Calculated properties

[HSE06 hybrid DFT] strontium orthovanadate (R-3m, #166): calculated band gap E_g = 5.24 eV; vs experiment: optical gap 3.75 eV (powder, diffuse reflectance edge)
[HSE06+D3] dry ice (carbon dioxide): calculated band gap E_g = 8.57 eV
[HSE06 hybrid DFT] Cd2GeTe4 (I-42m, #121): calculated band gap E_g = 1.93 eV
[TASK] ZnGeAs2 (Aem2): calculated band gap E_g = 0.31 eV; vs experiment: ZnGeAs2 (I-42d): band gap 1.15 eV
[vdW-DF-C09] Ba4Pd2Au (R-3m, #166): calculated band gap E_g = 0.00 eV
[EV93] tantalum disulphide (Fmm2, #42), lattice parameters set to CrS2 values: calculated band gap E_g = 0.00 eV
[r2SCAN meta-GGA] anatase (titanium(IV) oxide): calculated band gap E_g = 2.49 eV; vs experiment: band gap 3.14 eV (anatase, powder, single-beam photoacoustic spectroscopy)
[r2SCAN+SOC] Sc8ZrN6 (R-3, #148), external pressure of 3 GPa: calculated band gap E_g = 0.00 eV
[HSE06+D3(BJ)] V2Se (P4/nmm, #129), +0.8% strain applied along the [001] axis: calculated band gap E_g = 0.00 eV
[rVV10] FeOI (P2/c) (remark: doubtful: the gap is so narrow that the bands may be crossed or inverted): calculated band gap E_g = 0.13 eV
[TPSS] Ag2HgSiSeTe3 (Cm), Cm order with 67% unlike pairs: calculated band gap E_g = 0.29 eV
[HSE06 hybrid DFT] In7P5As2 (I-4m2, #119), (100) biaxial strain, ε_∥ = +4.5%, ε_⊥ = 0: calculated band gap E_g = 0.36 eV
[DFT (PBEsol)] Y2CoMnCSi2 (Cm, #8), -3% strain applied along the [001] axis: calculated band gap E_g = 0.00 eV
[HISS] P13C2 (R-3m): calculated band gap E_g = 0.00 eV
[GLLB-SC] Pb3HgSSe3 (Pm, #6): calculated band gap E_g = 0.94 eV
[AM05] FeAs3O7 (C2221) (remark: not the ground state): calculated band gap E_g = 0.00 eV
[vdW-DF3-opt1] Ti3Pd5 (P4/mmm, #123): calculated band gap E_g = 0.00 eV
[HSE06 hybrid DFT] PdAg (Pmmn, #59): calculated band gap E_g = 0.00 eV
[rVV10] C16H12Se2 (P2_1, #4): calculated band gap E_g = 2.30 eV
[HISS] Y2Ni4AlGe3 (P-4m2, #115), +3% [100] uniaxial strain, lateral dimensions fixed: calculated band gap E_g = 0.00 eV
[GW (G₀W₀@r2SCAN)] InBN2 (P3m1): calculated band gap E_g = 1.76 eV
[DFT-LDA] Mo6SnGe (P4/mmm, #123): calculated band gap E_g = 0.00 eV
[GW (G₀W₀@PBEsol)] Sn2SeTe (Pmn2_1, #31): calculated band gap E_g = 0.66 eV
[DFT-LDA] HfSn4Se10 (P-3m1, #164), +1.5% equibiaxial strain in (0001): calculated band gap E_g = 0.37 eV